Calculated properties

ZnTe containing 10^19.25 P atoms/cm³, grown at 1000 °C and anion richness 0.5 (0 = anion-poor, 1 = anion-rich)
functional: r2SCAN
log₁₀(p/cm⁻³): 19.26
acceptor binding energy: 0.0447 eV
log10 of the compensating charge concentration in cm⁻³: 12.78
supersaturation (μ − μ_sat): -0.487 eV

MoTcAs (space group No. 62)
functional: r2SCAN
E_form: -0.1 eV per atom

KAuTe (space group No. 194)
functional: r2SCAN+rVV10
atomic volume: 30 Å³ per atom
experiment: volume = 30.36 Å³/atom (diffraction)

(1 0 0) wurtzite-derived BeSiN2 surface
functional: r2SCAN+rVV10
surface formation energy: 2.9 J/m²

ScAs (space group No. 194)
functional: r2SCAN+rVV10
ρ: 4.00 g/cm^3
E_hull (compound itself excluded from the hull): 245 meV atom⁻¹
cohesive energy (E_coh): 5.00 eV per atom
density of states at the Fermi level: 0.05 per eV per atom
experiment: ScAs (Fm-3m): cohesive energy = 4.9 eV per atom (heats of formation)

RbSrCl3 (space group No. 62)
functional: r2SCAN+rVV10
magnetic moment per atom: 0.0 μB/atom

MoSe2: monolayer MoSe2 with 1 F, 1 Mo and 1 O added, and 1 Se removed, structure ce14ea
functional: r2SCAN
energy difference ΔE with respect to the starting configuration: -6.31 eV

(1 1 0) rutile SnO2 surface
functional: HSE06, with the vacuum from r2SCAN+rVV10
ionization energy (HSE06): 9.20 eV
electron affinity (EA) from the HSE06 hybrid functional: 6.28 eV
experiment: SnO2 (P42/mnm): ionisation energy = 7.9 eV (valence band maximum relative to vacuum), electron affinity = 4.3 eV

RbAcSbH (space group No. 129)
functional: r2SCAN+rVV10
atomic volume: 32 Å³ per atom

Na2Ti8Os5Rh4 (space group I4/mmm), (001) surface
functional: r2SCAN+rVV10
surface formation energy: 0.3 J/m²

(1 5 0) LaNiSi2 surface (space group No. 63), no spin
functional: r2SCAN
surface formation energy: 1.4 J/m²

CuGaO2 with 10^19.7 magnesium dopant atoms per cubic centimetre, synthesized at 650 °C with the anion share set to 0.6 and the copper share to 1
functional: HSE06 with PBEsol spin-orbit and vibrational shifts
acceptor binding energy: 0.452 eV